Calculated properties

## TaMoCo2 in Cmmm
PET-OMat-S (machine-learned potential) results
modulus of rigidity (Hill average): 74.57 GPa
E_Hill: 201.7 GPa
VRH Poisson's ratio: 0.352
aggregate compressional wave velocity VP: 5.189 km/s
vt (polycrystal): 2.480 km/s
elastic Debye temperature θD: 348.6 K

## K4AsF in R-3m, no. 166
PET-MAD-S 1.6 (machine-learned potential) results
modulus of rigidity (Hill average): 6.68 GPa
E_Hill: 17.94 GPa
elastic stiffness coefficient c11: 25.15 GPa
elastic stiffness coefficient c12: 17.35 GPa
elastic stiffness coefficient c13: 11.70 GPa
elastic stiffness coefficient c33: 40.94 GPa

## Ca2BaPAs in P4mm, no. 99
PET-OMat-S+D3(BJ) (machine-learned potential) results
modulus of rigidity (Hill average): 8.14 GPa
E_Hill: 22.29 GPa
elastic stiffness coefficient c11: 56.97 GPa
elastic stiffness coefficient c12: 8.00 GPa
elastic stiffness coefficient c13: 20.53 GPa
elastic stiffness coefficient c33: 43.14 GPa

## AlIn2PSb2 in I-4m2, no. 119
PET-OMAD-S (machine-learned potential) results
modulus of rigidity (Hill average): 24.66 GPa
E_Hill: 63.62 GPa
elastic stiffness coefficient c11: 89.53 GPa
elastic stiffness coefficient c12: 22.70 GPa
elastic stiffness coefficient c13: 39.57 GPa
elastic stiffness coefficient c33: 72.28 GPa

## Na2MgZn in P63/mmc
PET-MAD-S 1.6 (machine-learned potential) results
modulus of rigidity (Hill average): 6.85 GPa
E_Hill: 18.42 GPa
elastic stiffness coefficient c11: 32.56 GPa
elastic stiffness coefficient c12: 23.76 GPa
elastic stiffness coefficient c13: 12.26 GPa
elastic stiffness coefficient c33: 23.52 GPa

## InHf3N4 in Pm-3m, no. 221
DFT-PBE results
modulus of rigidity (Hill average): 110.9 GPa
E_Hill: 285.9 GPa
elastic stiffness coefficient c11: 442.0 GPa
elastic stiffness coefficient c12: 118.3 GPa
elastic stiffness coefficient c44: 85.70 GPa
VRH Poisson's ratio: 0.289

## NiFe4 in I4/mmm, no. 139
MEAM (force field) results
modulus of rigidity (Hill average): 66.82 GPa
E_Hill: 177.3 GPa
elastic stiffness coefficient c11: 205.1 GPa
elastic stiffness coefficient c12: 149.6 GPa
elastic stiffness coefficient c13: 151.2 GPa
elastic stiffness coefficient c33: 223.6 GPa

## InGaAlP3 in Imm2
PET-OMAD-S (machine-learned potential) results
modulus of rigidity (Hill average): 36.39 GPa
E_Hill: 93.88 GPa
VRH Poisson's ratio: 0.290
Vickers hardness (empirical model): 5.494 GPa
aggregate compressional wave velocity VP: 5.655 km/s
vt (polycrystal): 3.075 km/s

## rock-salt vanadium(III) nitride in Fm-3m, no. 225
GFN1-xTB (tight binding) results
modulus of rigidity (Hill average): 46.44 GPa
E_Hill: 126.9 GPa
elastic stiffness coefficient c11: 209.0 GPa
elastic stiffness coefficient c12: 133.2 GPa
elastic stiffness coefficient c44: 53.21 GPa
VRH Poisson's ratio: 0.366
measured: shear modulus = 142 GPa (NaCl type), Young's modulus = 357 GPa (NaCl type); VN (Fm-3m): C11 = 533 GPa (film, line-focus acoustic microscopy), C12 = 135 GPa (film, line-focus acoustic microscopy), Poisson's ratio = 0.256 (film, VRH average of measured elastic constants); VN (cubic, Fm-3m): C44 = 138 GPa (epitaxial single-crystal film on MgO(001), 1.2 um thick, SAW velocity directional variation)

## Al12MoTaTi2 in P4/mmm, no. 123
PET-OMat-S (machine-learned potential) results
modulus of rigidity (Hill average): 82.15 GPa
E_Hill: 199.2 GPa
elastic stiffness coefficient c11: 187.7 GPa
elastic stiffness coefficient c12: 98.57 GPa
elastic stiffness coefficient c13: 57.33 GPa
elastic stiffness coefficient c33: 236.2 GPa

## Al2NP in P3m1
AM05 results
remark: doubtful
modulus of rigidity (Hill average): 55.75 GPa
E_Hill: 144.1 GPa
elastic stiffness coefficient c11: 183.5 GPa
elastic stiffness coefficient c12: 80.50 GPa
elastic stiffness coefficient c13: 67.77 GPa
elastic stiffness coefficient c33: 249.9 GPa

## ScBi2TiO6 in R3
SevenNet-l3i5 (machine-learned potential) results
modulus of rigidity (Hill average): 30.97 GPa
E_Hill: 77.93 GPa
elastic stiffness coefficient c11: 123.7 GPa
elastic stiffness coefficient c12: 62.26 GPa
elastic stiffness coefficient c13: 24.89 GPa
elastic stiffness coefficient c33: 60.69 GPa

## In2PSb in P-4m2, no. 115
DFT (LDA) results
remark: doubtful
modulus of rigidity (Hill average): 24.82 GPa
E_Hill: 65.14 GPa
elastic stiffness coefficient c11: 93.05 GPa
elastic stiffness coefficient c12: 34.81 GPa
elastic stiffness coefficient c13: 45.49 GPa
elastic stiffness coefficient c33: 82.65 GPa

## SrBaGe2O6 in P4/mmm, no. 123
rigid-ion Morse (force field) results
modulus of rigidity (Hill average): 100.9 GPa
E_Hill: 258.0 GPa
elastic stiffness coefficient c11: 264.9 GPa
elastic stiffness coefficient c12: 162.4 GPa
elastic stiffness coefficient c13: 157.9 GPa
elastic stiffness coefficient c33: 258.6 GPa

## Ge2SSe in R-3m, no. 166
PET-OMat-S (machine-learned potential) results
modulus of rigidity (Hill average): 33.92 GPa
E_Hill: 85.03 GPa
elastic stiffness coefficient c11: 102.0 GPa
elastic stiffness coefficient c12: 28.86 GPa
elastic stiffness coefficient c13: 43.27 GPa
elastic stiffness coefficient c33: 82.94 GPa

## Cr2ZrTiN4 in Pmm2
MACE-MPA-0 (machine-learned potential) results
modulus of rigidity (Hill average): 90.02 GPa
E_Hill: 236.3 GPa
VRH Poisson's ratio: 0.312
aggregate compressional wave velocity VP: 7.173 km/s
vt (polycrystal): 3.746 km/s
elastic Debye temperature θD: 585.5 K

## HfMg2SiO6 in R3, no. 146
SevenNet-0+D3(BJ) (machine-learned potential) results
modulus of rigidity (Hill average): 86.78 GPa
E_Hill: 220.5 GPa
elastic stiffness coefficient c11: 334.9 GPa
elastic stiffness coefficient c12: 145.9 GPa
elastic stiffness coefficient c13: 79.10 GPa
elastic stiffness coefficient c33: 217.6 GPa

## AlGa2P3 in P3m1, no. 156
DFT-PBE results
modulus of rigidity (Hill average): 49.89 GPa
E_Hill: 123.6 GPa
elastic stiffness coefficient c11: 154.3 GPa
elastic stiffness coefficient c12: 46.13 GPa
elastic stiffness coefficient c13: 36.48 GPa

## Hf3W5N8 in Pmm2
PET-OMat-S (machine-learned potential) results
modulus of rigidity (Hill average): 170.7 GPa
E_Hill: 437.7 GPa
VRH Poisson's ratio: 0.282
aggregate compressional wave velocity VP: 6.083 km/s
vt (polycrystal): 3.350 km/s
elastic Debye temperature θD: 504.6 K

## Hf2Zr3Ti2N7 in C2/m
SevenNet-0 (machine-learned potential) results
modulus of rigidity (Hill average): 109.5 GPa
E_Hill: 290.2 GPa

## rock-salt gallium mononitride
SevenNet-l3i5 (machine-learned potential) results
modulus of rigidity (Hill average): 100.7 GPa
E_Hill: 260.3 GPa
elastic stiffness coefficient c11: 272.3 GPa
elastic stiffness coefficient c12: 177.8 GPa
elastic stiffness coefficient c44: 166.1 GPa
VRH Poisson's ratio: 0.293
measured: GaN (P63mc): shear modulus = 118 GPa, Young's modulus = 294 GPa, Poisson's ratio = 0.18 (single crystal, 298 K)

## tantalum monoarsenide (TaAs) in I41md, no. 109
BLYP results
modulus of rigidity (Hill average): 76.07 GPa
E_Hill: 195.2 GPa
elastic stiffness coefficient c11: 246.1 GPa
elastic stiffness coefficient c12: 126.4 GPa
elastic stiffness coefficient c13: 103.1 GPa
elastic stiffness coefficient c33: 204.3 GPa

## Ta2YLuO8 in C2, no. 5
SevenNet-l3i5+D3(BJ) (machine-learned potential) results
modulus of rigidity (Hill average): 72.82 GPa
E_Hill: 189.5 GPa

## Zr3CN2 in Immm, no. 71
PET-OMat-S (machine-learned potential) results
modulus of rigidity (Hill average): 149.1 GPa
E_Hill: 368.5 GPa
VRH Poisson's ratio: 0.236
aggregate compressional wave velocity VP: 7.867 km/s
vt (polycrystal): 4.623 km/s
elastic Debye temperature θD: 658.2 K